{"compound": "EuSe2", "space_group": "I4/mcm", "method": "rev-vdW-DF2", "a [Å]": 6.333, "c [Å]": 7.581, "lab value": "a = 6.396, c = 7.859 Å (tetragonal, single crystal, 273 K, single-crystal X-ray diffraction)"}
{"compound": "LaTi2Al20", "space_group": "No. 227", "method": "revPBE", "a [Å]": 14.830, "lab value": "a = 14.771 Å (298 K, diffraction)"}
{"compound": "MoPt2-type VPt2", "method": "PBE+D3", "a [Å]": 2.712, "cell parameter along the b axis [Å]": 3.785, "c [Å]": 8.313, "lab value": "a = 2.724, b = 8.302 Å (X-ray powder diffraction, on the paper's own axes)"}
{"compound": "CdI2-type MgI2", "space_group": "P-3m1", "method": "PBE", "a [Å]": 4.208, "c [Å]": 7.842, "lab value": "a = 4.157 Å (CdI2 type)"}
{"compound": "alpha-BaZn2As2", "method": "optB88-vdW", "a [Å]": 10.063, "cell parameter along the b axis [Å]": 4.276, "c [Å]": 10.946, "lab value": "a = 10.01, b = 4.246, c = 10.91 Å (diffraction, on the paper's own axes)"}
{"compound": "Ni2HfGa", "space_group": "No. 225", "method": "OFR2", "a [Å]": 6.001, "lab value": "a = 6.045 Å (diffraction)"}
{"compound": "Yb2Ni12P7", "space_group": "No. 174", "method": "PBE0", "a [Å]": 8.990, "c [Å]": 3.614, "lab value": "a = 9.051, c = 3.658 Å (diffraction)"}
{"compound": "ordered scheelite-type bismuth iron molybdate", "method": "revPBE", "a [Å]": 17.235, "cell parameter along the b axis [Å]": 12.157, "c [Å]": 5.391, "β [degrees]": 107.56}
{"compound": "antimony(V) oxide", "space_group": "No. 15", "method": "r2SCAN", "a [Å]": 12.688, "cell parameter along the b axis [Å]": 4.798, "c [Å]": 5.440, "β [degrees]": 103.75, "lab value": "a = 12.65, b = 4.78, c = 5.42 Å (powder, X-ray diffraction, on the paper's own axes)"}
{"compound": "PbCl2-type thorium disulfide", "method": "PBE0", "a [Å]": 7.254, "cell parameter along the b axis [Å]": 4.288, "c [Å]": 8.612, "lab value": "a = 7.267, b = 4.273, c = 8.615 Å (diffraction, on the paper's own axes)"}
{"compound": "CsCl-type TmAu", "space_group": "No. 221", "method": "OFR2", "a [Å]": 3.496, "lab value": "a = 3.516 Å (CsCl type, 298 K)"}
{"compound": "B2 ScRh", "method": "AM05", "a [Å]": 3.184, "lab value": "a = 3.206 Å (CsCl type)"}
{"compound": "C40 chromium disilicide", "method": "r2SCAN0", "a [Å]": 4.324, "c [Å]": 6.251, "lab value": "a = 4.431, c = 6.371 Å (hexagonal)"}
{"compound": "YNiC2", "space_group": "No. 38", "method": "r2SCANh", "a [Å]": 3.607, "cell parameter along the b axis [Å]": 4.469, "c [Å]": 5.978, "lab value": "a = 3.573, b = 4.508, c = 6.035 Å (orthorhombic CeNiC2-type, Amm2 setting, powder XRD, on the paper's own axes)"}
{"compound": "CuB2O4", "space_group": "I-42d", "method": "HSEsol", "a [Å]": 11.404, "c [Å]": 5.583, "lab value": "a = 11.497, c = 5.629 Å (single crystal, 298 K, single-crystal X-ray diffraction)"}
{"compound": "LiN3", "space_group": "C2/m", "method": "vdW-DF-cx", "a [Å]": 5.554, "cell parameter along the b axis [Å]": 3.303, "c [Å]": 4.880, "β [degrees]": 104.92, "lab value": "a = 5.627, b = 3.319, c = 4.979 Å (on the paper's own axes)"}
{"compound": "Heusler Rh2MnGe", "method": "r2SCANh", "a [Å]": 6.029, "lab value": "a = 5.993 Å (L21, 298 K)"}
{"compound": "Cu2CoSnS4", "space_group": "I-42m", "method": "rVV10", "a [Å]": 5.448, "c [Å]": 10.777, "lab value": "a = 5.396, c = 10.789 Å (X-ray powder diffraction)"}
{"compound": "TlTaS3", "space_group": "No. 62", "method": "OFR2", "a [Å]": 9.200, "cell parameter along the b axis [Å]": 3.487, "c [Å]": 14.268, "lab value": "a = 9.228, b = 3.503, c = 14.209 Å (diffraction, on the paper's own axes)"}
{"compound": "half-Heusler zirconium nickel tin", "space_group": "No. 216", "method": "PBE+D3", "a [Å]": 6.084, "lab value": "a = 6.115 Å (powder X-ray diffraction)"}
{"compound": "AlVTe2O8", "space_group": "P21/c", "method": "BLYP", "a [Å]": 8.672, "cell parameter along the b axis [Å]": 4.942, "c [Å]": 18.110, "β [degrees]": 111.89, "lab value": "a = 7.935 Å (298 K, X-ray diffraction, on the paper's own axes)"}
{"compound": "TlAgTe2", "space_group": "No. 119", "method": "PBEsol", "a [Å]": 3.443, "c [Å]": 18.872, "lab value": "a = 3.92, c = 15.22 Å (diffraction)"}
{"compound": "cubic Laves phase yttrium dialuminide", "method": "PBEsol", "a [Å]": 7.813, "lab value": "a = 7.86 Å (MgCu2 type (C15))"}
{"compound": "FeTe2O5Br", "space_group": "No. 14", "method": "B3LYP", "a [Å]": 13.903, "cell parameter along the b axis [Å]": 6.702, "c [Å]": 14.893, "β [degrees]": 107.10}
{"compound": "A7 antimony", "method": "PBE", "a [Å]": 4.375, "c [Å]": 11.536, "lab value": "a = 4.3, c = 11.252 Å (A7, alpha-arsenic type)"}
{"compound": "zircon-type lutetium phosphate", "space_group": "No. 141", "method": "revPBE", "a [Å]": 6.951, "c [Å]": 6.020, "lab value": "a = 6.79, c = 5.956 Å (zircon, 298 K, powder XRD Rietveld)"}
{"compound": "CsCl-type TiRu", "method": "SCAN", "a [Å]": 3.057, "lab value": "a = 3.06 Å"}
{"compound": "FeB-type manganese monoboride", "space_group": "No. 62", "method": "HSE06+D3", "a [Å]": 5.769, "cell parameter along the b axis [Å]": 2.920, "c [Å]": 4.231, "lab value": "a = 5.539, b = 2.962, c = 4.127 Å (single crystal, 295 K, single-crystal X-ray diffraction, on the paper's own axes)"}
{"compound": "chalcopyrite CuGaTe2", "space_group": "I-42d", "method": "RPBE", "a [Å]": 6.174, "c [Å]": 12.321, "lab value": "a = 6.013, c = 11.92 Å (chalcopyrite)"}
{"compound": "CrS", "space_group": "C2/c", "method": "r2SCAN0", "a [Å]": 3.914, "cell parameter along the b axis [Å]": 5.942, "c [Å]": 6.219, "β [degrees]": 103.41}
{"compound": "Heusler Ni2VGa", "method": "optB88-vdW", "a [Å]": 5.794, "lab value": "a = 5.806 Å (diffraction)"}
{"compound": "L12 LiAl3", "method": "SCAN", "a [Å]": 3.992, "lab value": "a = 4.01 Å (δ' (L12))"}